Calculated properties

## LuScO2 [R-3m]
r2SCAN results
magnetization M: 0.0 μB per atom

## PdSiSe3 [Pnnm]
r2SCAN+rVV10 results
theoretical Eg (direct): 0.76 eV

## (131) LuTa5C6 surface [C2/m]
r2SCAN results
γ_surf: 1.6 J/m^2

## FeCrO(PO4) [Pnnm]
r2SCAN+U results
formation energy from the elements: -2.2 eV/atom

## W5N6 [P63/mcm]
r2SCAN+rVV10 results
cell volume per atom: 10 Å3/atom

## Ti2PdBi [I4/mmm]
r2SCAN results
theoretical band gap: 0.0 eV

## Li3Pr4ScMo8O32 [C2]
r2SCANh results
formation energy from the elements: -2.6 eV/atom

## BiCuF8 [C2/m]
HSE06+D3 results
magnetization M: 0.0 μB per atom

## Li2Ga [P6/mmm]
r2SCAN results
modulus of elasticity in shear: 34 GPa
Young's modulus (Y): 77 GPa

## Y2HfS5 [Pnma]
HSE06 results
theoretical band gap: 2.0 eV

## In9B28N37 [P3]
r2SCAN results
magnetization M: 0.0 μB per atom

## (111) L12 HfPt3 surface [Pm-3m]
r2SCAN results
work function Φ: 5.2 eV

## La2O3 (lanthanum(III) oxide) [P21/m]
HSE06 results
theoretical band gap: 4.8 eV
experiment: La2O3 (P-3m1): band gap = 5.5 eV (optical edge)

## NaLaCo2O5 [P21/m]
r2SCAN results
magnetization M: 0.0 μB per atom

## La3Sc2AsS6 [Cmc21]
r2SCAN+rVV10 results
modulus of elasticity in shear: 24 GPa
Young's modulus (Y): 65 GPa

## Bi2Rh2O7 [Fd-3m]
SCAN results
calculated density: 9.03 g/cc
total density of states (TDOS) at EF: 0.45 per eV per atom

## (201) SrHgCd2GeS6 surface [Cc]
r2SCAN results
γ_surf: 0.4 J/m^2

## TeSe2 [C2]
r2SCAN results
modulus of elasticity in shear: 9 GPa
Young's modulus (Y): 22 GPa

## CsLaNb2O7 [Pmc21]
r2SCAN results
modulus of elasticity in shear: 40 GPa
Young's modulus (Y): 101 GPa

## Ac3Pd4H12 [Im-3m]
r2SCAN results
calculated density: 8.04 g/cc
energy above the convex hull of competing phases: 64 meV/atom
atomisation energy per atom: 3.37 eV/atom
total density of states (TDOS) at EF: 0.20 per eV per atom

## HfSi5N8 [Pnma]
HSE06 results
magnetization M: 0.0 μB per atom

## Rb3La2AuS4 [P21/m]
HSE06 results
theoretical band gap: 1.3 eV

## C3HB2N2 [P-3m1]
the study of doping limits (r2SCAN+rVV10, against HSE06's band edges) results
p-type doping limit relative to the valence band maximum: -1.53 eV

## Zr3NiPt2In2Te [Imm2]
PBEsol results
theoretical Eg (direct): 0.36 eV